Computed values

CdPbS$_2$ (P-4m2); HSE06@PBE; calculated E$_g$^dir 1.898 eV
TiSi4C5 (R3m); GGA-PBEsol; lattice constant a 3.113 Å; cell length c 38.72 Å; ρ 3.376 g/cc; average distance from each atom to its closest neighbor 1.901 Å
wurtzite cadmium(II) oxide (P6$_3$mc), (11-20) plane strained biaxially by -2%; GGA-PBEsol; mean atomic volume 16.1 Å³ per atom [measured: unstrained CdO (Fm-3m): volume 12.94 Å³/atom (diffraction)]
GaAlNAs (P3m1), under biaxial strain of -3% in the (0001) plane, other dimensions fixed; rSCAN; N(E) within ~0.2 eV of E$_F$ 0.113 states/eV per atom
ordered Mg$_{0.2}$Zn$_{0.8}$S (R3m), (0001) plane strained biaxially by -1.5%; r²SCAN; static dielectric constant ε$_0$ 7.9
TaMnRuAl (F-43m), (001) plane strained biaxially by -1.5%; vdW-DF-cx; magnetic moment per atom 0.23 μ_B/atom
NaH (Fm-3m), -0.5% biaxial strain in the (001) plane; SCAN; strain energy per atom 0.198 meV atom⁻¹; avg. in-plane stress (+ = tension) -0.294 GPa
Li$_2$AgAl (F-43m); PET-MAD-S 1.6 (machine-learned potential); lowest q = 0 optical phonon frequency ν$_{opt}$ (minus sign if imaginary) 176.8 cm^-1
ordered PbS$_{0.5}$Se$_{0.5}$, two-dimensional crystal, in-plane strain: +1%, biaxial; LDA (VWN) (remark: doubtful); directionally averaged hole effective mass (harmonic mean) 0.185 m_0
IGZO (R3m), -1.2% uniaxial deformation along [0001]; GGA-PBEsol; lattice constant a 3.331 Å; cell length c 25.49 Å; ρ 6.385 g/cc; average distance from each atom to its closest neighbor 1.980 Å; shortest Zn–neighbor distance in the first coordination shell 1.963 Å; longest Zn–neighbour distance in the first coordination sphere 1.995 Å [measured: InGaZnO4 (R-3m): density 6.1 g/cm³ (single crystal, epitaxial film, X-ray reflectivity)]
HfSnSe$_4$, two-dimensional crystal; HSE (remark: doubtful: the gap is so narrow that the bands may be crossed or inverted); calculated E$_g$^dir 1.032 eV
Ga$_5$AlAs$_6$ (R3); PBE0@PBE; calculated E$_{gap}$ 1.70 eV